How well do first-principles methods describe TlBS3 (P21/c)?

Volume: expt.: 21.44 Å³/atom (diffraction) | calculated: r²SCAN+rVV10 21.12 Å³/atom; DFT (PBEsol) 20.73 Å³/atom; PET-OMat-S (machine-learned potential) 23.18 Å³/atom; r2SCAN meta-GGA 22.07 Å³/atom; DFT (PBE) 23.4 Å³/atom